First-principles data

Within DFT-PBEsol, HfTiSi$_{4}$(1 1 0) (No. 22) (4.2 Å film) is found to have a mean NN distance of 2.455 angstrom, a separation of the film's two opposite outermost atomic planes of 3.046 angstrom and a smallest interatomic separation of 2.389 angstrom.
Measurements on Cs2TiCl6 (Fm-3m) find a formation enthalpy of -1797 kJ/mol, or -2.069 eV/atom. Cs2TiCl6 (Fm-3m) was studied in PET-MAD-S 1.6 (machine-learned potential), where its E$_{form}$ equals -2.17 eV/atom.
When CdS (P63mc) is measured, the ionisation energy is 7.26 eV (photoemission). Within DFT-PBE, wurtzite cadmium sulfide(11$\bar{2}$0) (No. 186) (10.5 Å film) is found to have a valence band maximum below the vacuum level of 6.06 eV.
When bulk HgTe (F-43m) is measured, the band gap is 0 eV (a semimetal, at an unstated temperature). cinnabar-type mercury telluride(10$\bar{1}$0) (9.6 Å film) was studied in HSE06@PBE, where its computed band gap E$_{g}$ equals 1.25 eV.
ordered Al0.25In0.25Ga0.5Sb (#6) was studied in revPBE, where its computed gap between the highest occupied and lowest unoccupied levels equals 0.000 eV.
Al$_{2}$CS (No. 156) was studied in DFT-PBEsol, where its bulk modulus B equals 97 GPa.
Within DFT-r2SCAN, a chlorine atom occupying an oxygen lattice site (ClO) (site 4 of 4) in Na$_{2}$HPO$_{4}$ (disodium hydrogen phosphate) (No. 4) (1 in 16) is found to have a total spin magnetic moment of the cell of 0.999 Bohr magnetons and a highest spin moment of any atom of 0.269 Bohr magnetons.
MgSc$_{2}$GeO$_{6}$ (No. 14) was studied in PET-OMAD-S (machine-learned potential), where its volume per atom equals 10.0 A^3/atom.
Na$_{3}$AsSe$_{4}$ (No. 114) was studied in DFT (LDA), where its electron effective mass m* equals 0.47 m0.
A (001) film of In (about 9 Å thick, with Ga for the outermost In) was studied in DFT-PBEsol, where its WF equals 3.99 eV.
Experiment gives undoped GaP (cubic, F-43m) a band gap of 2.26 eV (300 K). Within HSE06@PBE, neutral antisite phosphorus on the gallium sublattice (PGa) in GaP (gallium phosphide) (32-atom cell) is found to have a computed largest spacing between adjacent energy levels near the Fermi level of 0.958 eV and a computed gap between the highest occupied and lowest unoccupied levels of 0.528 eV.
Within DFT-r2SCAN, HfSiC$_{2}$(11$\bar{2}$0) (No. 160) (9.8 Å film) is found to have a mean NN distance of 1.927 angstrom, a separation of the film's two opposite outermost atomic planes of 8.585 angstrom and a smallest interatomic separation of 1.807 angstrom.
Within DFT-r2SCAN, Ru$_{11}$Rh (No. 38) is found to have an average DOS within approximately ±0.4 eV of the Fermi level of 0.790 states/eV per atom.
Within DFT-PBEsol, a neutral missing germanium atom (VGe) in Ti$_{2}$SiGe (No. 187) (36-atom cell) is found to have an average DOS within approximately ±0.4 eV of the Fermi level of 0.679 states/eV per atom.
Within DFT-PBEsol, an indium atom occupying a cadmium lattice site (InCd) in KCdSb (No. 129) (1 in 8) is found to have a lattice parameter along the a axis of 4.838 angstrom, a unit cell dimension c of 8.105 angstrom, an average of the 4 shortest interatomic distances from the doping site of 2.960 angstrom and a volume change per atom of 1.532 %.
Within DFT-PBEsol, In2AlGaO6 (Cm) is found to have a mixing enthalpy with respect to Cm InGaO$_{3}$ and Cm InAlO$_{3}$ of -6.853 meV per atom.
Ni$_{2}$GeSi(1 0 0) (No. 31) (6.8 Å film) was studied in DFT-PBE, where its average DOS within approximately ±0.2 eV of the Fermi level equals 0.459 states/eV per atom.
Within DFT-PBEsol, the (0 0 1) facet of Fe (iron) (No. 225) (3.4 Å film) (remark: doubtful) is found to have an average DOS within approximately ±0.2 eV of the Fermi level of 2.434 states/eV per atom.
A neutral missing tellurium atom (VTe) (site 3 of 4) in MoWTe$_{4}$ (No. 2) (24-atom cell, from the pure elements) was studied in rVV10, where its ΔE$_{f}$ equals 2.73 eV.
Within PBE+D3(BJ), a 2D sheet of GeAsSe (No. 52) (1 layer) is found to have a valence band maximum below the vacuum level of 5.64 eV.
Within DFT-PBE, ScTaC$_{2}$(11$\bar{2}$0) (No. 166) (7.9 Å film) is found to have an average DOS within approximately ±0.2 eV of the Fermi level of 0.343 states/eV per atom.
The (110) surface of AgCu (P4/nmm) (4.0 Å film) was studied in DFT-r2SCAN (remark: doubtful: the k-mesh, or the interpolation on it, may be too coarse), where its average DOS within approximately ±0.2 eV of the Fermi level equals 0.272 states/eV per atom.
MnFeGaAs(0 0 1) (No. 4) (4.7 Å film) was studied in DFT-PBEsol, where its average DOS within approximately ±0.2 eV of the Fermi level equals 0.567 states/eV per atom, its near-E$_{F}$ spin polarization equals -33.08 % and its highest spin moment of any atom equals 2.810 Bohr magnetons.
SrSnP (No. 129) was studied in DFT (LDA), where its average DOS within approximately ±0.4 eV of the Fermi level equals 0.276 states/eV per atom.